Computed values

compound  symmetry  case  functional  remark  result  measured
tetragonal magnesium orthogermanate  No. 122  (001) plane strained biaxially by +3%, remaining dimensions unchanged  hybrid DFT (HSE06)  -  mean nearest-neighbour distance 1.838 angstrom; shortest Ge–X distance (X in the first shell) 1.770 angstrom; longest Ge–neighbour distance in the first coordination sphere 1.770 angstrom  -
trigonal Al2W3Ti3C4  No. 156  -0.8% [0001] uniaxial strain  DFT-PBEsol  -  electronic DOS in a window of about ±0.4 eV centered on the Fermi energy 0.376 states/eV per atom; strain energy 0.778 meV/atom; uniaxial tensile stress (negative in compression) -2.510 GPa  -
Nb2RuCo3  R-3m  -  MACE-MPA-0 (machine-learned potential)  -  cell volume per atom 13.4 A^3/atom  -
cubic Hg3BeS4  No. 215  -  rSCAN  -  theoretical lowest direct band-gap energy E_dir 0.917 eV  -
Pb3SnMgTe5  R3m  -2% uniaxial strain along [11-20]  DFT (r2SCAN)  -  mean transverse strain ε_trans 0.740 %  -
tetragonal Pb2Ag6Ca  No. 123  -  HSEsol+SOC  -  theoretical VBM–CBM gap 0.00 eV  -
monoclinic AlIn4P2Sb3  No. 5  -  DFT-PBEsol  -  E_form 0.07 eV atom⁻¹  -
monoclinic MgSr2Cl6  No. 12  -  GLLB-SC  -  theoretical lowest direct band-gap energy E_dir 7.991 eV  -
hexagonal InCoSc3  No. 194  -1.6% [1-100] uniaxial strain  DFT (r2SCAN)  -  mean transverse strain ε_trans 0.484 %  -
monoclinic Ta3Hf2W3C8  No. 10  cell parameters taken from Cr3Hf2Ta3C8  HSE12s  -  electronic DOS in a window of about ±0.4 eV centered on the Fermi energy 0.229 states/eV per atom  -
wurtzite GeC  P63mc  -2.25% biaxial strain in the (0001) plane  DFT-PBEsol  without LO-TO splitting  highest phonon wavenumber at q = 0 (without LO–TO splitting) 774 cm^-1  -
half-Heusler TiPtSn  F-43m  -  hybrid DFT (HSE06)  -  cell volume per atom 19.5 A^3/atom  volume 19.48 Å³/atom (diffraction)